Simulation summary

1. orthorhombic ZrScAg5Hg in Amm2: DFT-r2SCAN density of states within about 0.4 eV of the Fermi level 0.645 states/eV per atom, energy of mixing from ZrScHg6 and ZrScAg6 in the P-6m2 structure -17.82 meV/atom
2. (11-20)-oriented rhombohedral Cs2O surface in R-3m, 6.4 Å thick layer: HSE06@PBE calculated smallest direct gap 1.874 eV [lab value: bulk Cs2O (R-3m): smallest direct gap 2.2 eV (powder, 4.2 K, optical absorption)]
3. (100)-oriented orthorhombic In4GaAs5 surface in Imm2, 8.6 Å thick layer: RPBE (remark: doubtful: it includes the strain energy of another functional's geometry) surface energy 0.4 J/m²
4. tetragonal Cs2PbSnBrCl5 in I4mm: DFT-r2SCAN density 3.882 g/cm³, mean distance to the nearest neighbour 3.023 Å, lattice constant a 7.939 Å, lattice constant c 11.52 Å, mean distance from Br to its 2 nearest neighbours 2.945 Å, mean distance from Cl to its 2 nearest neighbours 2.810 Å
5. (110)-oriented zinc-blende InBi surface, 12.1 Å thick layer: WC surface energy 0.4 J/m²
6. orthorhombic MoPt in Pmma, Au dopant on a Pt site (Au_Pt), 25% Au-doped: DFT-PBEsol lattice constant a 4.481 Å, lattice constant b 2.734 Å, lattice constant c 4.934 Å, mean distance from the doped site to its 12 nearest neighbours 2.784 Å, change in volume per atom 1.603 %
7. (001)-oriented B1 HfN surface, 18.2 Å thick layer: r²SCAN+D3(BJ)-ATM work function 2.1 eV [lab value: HfN (Fm-3m): work function 3.7 eV]
8. orthorhombic BN in Cmc21, O dopant on a N site (O_N), +1.6% (11-20) epitaxial strain, dopant fraction 1/16: HSE06@PBE calculated widest gap near the Fermi level 4.258 eV, calculated gap between filled and empty levels 1.398 eV, net spin moment of the cell 1 μB, largest spin moment on one atom 0.168 μB [lab value: undoped BN (hexagonal, P63/mmc): band gap 6.4 eV (approximate)]
9. Sb2Se2Te, neutral Sb vacancy defect (Vac_Sb) (next to 3 Se and 3 Te) in a sheet, 35-atom supercell, referenced to the pure elements: PET-OMAD-S (machine-learned potential) defect formation energy 1.5 eV
10. In2Ga2As3P in Cm: SevenNet-l3i5 (machine-learned potential) volume 26 Å³ per atom
11. (001)-oriented B20 CoGe surface, 9.3 Å thick layer: DFT-PBE surface energy 1.3 J/m²
12. SiCO4 in C2221: DFT-PBEsol mean electron mass 0.57 electron masses
13. WGeSi in I4mm, (100) surface, 8.2 Å film: DFT-PBE work function 4.8 eV
14. (11-20)-oriented rhombohedral CoCu surface in R-3m, 4.9 Å thick layer: DFT-PBEsol net moment 0.9 μB per atom
15. trigonal TaSi2 in P3112, neutral H interstitial (H_i), 27-atom host supercell: DFT-PBE density of states within about 0.4 eV of the Fermi level 0.297 states/eV per atom
16. In2TaSbO8 in Cm: DFT-PBEsol mean distance from In to its 6 nearest neighbours 2.288 Å
17. monoclinic In2SeS in Cm, two-dimensional structure, 1L: PBE+D3 (remark: doubtful) electron affinity 4.2 eV
18. tetragonal K5BaSrSb3 in I-4m2: PET-MAD-S 1.6 (machine-learned potential) energy of formation -0.8 eV per atom
19. (0001)-oriented Ni3Sn-type Ti3In surface, 4.7 Å thick layer: DFT-PBEsol surface energy 1.8 J/m²
20. orthorhombic MgSiAsP in I212121: PET-OMat-S (machine-learned potential) volume 23 Å³ per atom
21. monoclinic Hf5N5O2 in C2/m: DFT-PBE calculated band gap 0.0 eV
22. monoclinic Sb4S3Se3 in Pm, neutral interstitial S (S_i), 40-atom supercell, referenced to the pure elements: r²SCAN+rVV10 (remark: doubtful: it includes the strain energy of another functional's geometry) defect formation energy 0.8 eV
23. orthorhombic CdZn3O4 in Amm2: DFT-PBEsol energy of formation -1.3 eV per atom
24. Bi3Sb3Se4Te5, neutral Se-on-Te antisite (site 5 of 5) in a sheet, 30-atom cell: optB86b-vdW (remark: doubtful) ionization potential 5.3 eV
25. (110)-oriented tetragonal ZnF2 surface, 13.6 Å thick layer: PBE+D3(BJ) (remark: doubtful: it includes the strain energy of another functional's geometry) surface energy 0.6 J/m²
26. monoclinic Nb3AsP2 in C2: SevenNet-l3i5 (machine-learned potential) bulk modulus 181 GPa
27. Ge2Si in C2/m, Al substituting for Ge (next to 3 Ge and 1 Si), under +0.5% of biaxial strain in the (001) plane ({311} on the underlying cubic axes), 1 in 24: PW91 (remark: doubtful: it includes the strain energy of another functional's geometry) substitution energy 0.2 eV
28. monoclinic In2PAs in Cm: DFT-PBE volume 28 Å³ per atom
29. D023 ZrAl3 in I4/mmm, neutral Al vacancy (site 2 of 3), 40-atom cell: DFT (LDA) density of states within about 0.4 eV of the Fermi level 0.317 states/eV per atom
30. rhombohedral Sn2Si2Ge3C in R3m: DFT-PBE density of states within about 0.4 eV of the Fermi level 0.118 states/eV per atom
31. triclinic AlIn3Se4 in P1, two-dimensional structure, 4L: r²SCAN+D4 calculated band gap 1.7 eV
32. cubic CuAl in Pm-3m: DFT (LDA) density of states within about 0.4 eV of the Fermi level 0.323 states/eV per atom